We ran rev-vdW-DF2 on cesium copper indium chloride (Cs2CuInCl6) (Fm-3m) and found that its volume is 27.0 Å³ per atom.

When hafnium tin oxide (HfSnO4) (P2_1/m) (P21/m order with 60% unlike pairs) is calculated with LAK (remark: doubtful: it includes the strain energy of another functional's geometry), the formation energy is -2.87 eV per atom.

We ran DFT (LDA) on Al1 As3 B1 Ga1 (P3m1) (+0.8% biaxial strain in the (0001) plane) and found that its volume is 19.5 Å³ per atom.

When the Sr-Hg compound SrHg (Pm-3m) is calculated with MACE-MPA-0 (machine-learned potential), the volume is 32.8 Å³ per atom. Experimentally, it has a volume of 30.93 Å³/atom (diffraction).

When barium magnesium phosphide (BaMg2P2) (P-3m1) is calculated with DFT (PBE), the volume is 25.4 Å³ per atom.

When rock-salt germanium selenide (Fm-3m) is calculated with DFT (LDA), the volume is 21.1 Å³ per atom. Experimentally, GeSe (Pnma) has a volume of 22.91 Å³/atom (diffraction).

When hafnium titanium niobium oxide (Hf2TiNbO8) (P2) is calculated with DFT (PBEsol), the volume is 13.0 Å³ per atom.

When strontium titanium nickel antimonide (SrTiNi2Sb2) (R3m) is calculated with r2SCAN+rVV10 (remark: doubtful: it includes the strain energy of another functional's geometry), the formation energy is -0.67 eV per atom.

We ran PBE+D3(BJ) on Ag1 Ge1 Na1 S3 (P2_1) (remark: doubtful) and found that its hole mass (harmonic mean over directions) is 0.724 m_e.

We ran DFT (PBE) on CdZnO2 (P3m1) (+2.25% biaxial strain in the (0001) plane) and found that its lowest optical phonon at the zone centre (negative if imaginary) is 71.68 cm⁻¹.

We ran WC on Cl1 Cu3 S3 Te1 (R3m) (+1% biaxial strain in the (0001) plane) (remark: doubtful) and found that its electron effective mass is 0.35 electron masses.

When SrCuSb (P63/mmc) is calculated with DFT (PBEsol), the volume is 25.1 Å³ per atom.

We ran DFT (PBEsol) on sudburyite (palladium antimonide) (P6_3/mmc) and found that its mean distance to the nearest neighbour is 2.739 Å, its lattice constant a is 4.084 Å, its lattice constant c is 5.576 Å and its mean distance from the Sb site to its 6 nearest neighbours is 2.739 Å. As measured, it has a = 4.078, c = 5.593 Å (NiAs type, 298 K).

When Al1 N1 O4 (P3_221) is calculated with DFT (PBE), the electron effective mass is 0.56 electron masses.

When the Fe-Pt-Ni compound Fe6PtNi (P4/mmm) (-2.25% biaxial strain in the (110) plane) is calculated with MACE-MPA-0 (machine-learned potential), the volume is 12.3 Å³ per atom.

We ran PET-OMat-S (machine-learned potential) on ruthenium tantalum oxide (RuTa3O8) (Cmmm) and found that its shear modulus (Hill average) is 91.62 GPa, its Young's modulus (Hill average) is 242.5 GPa, its Poisson's ratio (Hill average) is 0.324, its longitudinal speed of sound in a polycrystal is 6.227 km/s, its transverse speed of sound in a polycrystal is 3.179 km/s and its elastic Debye temperature is 466.0 K.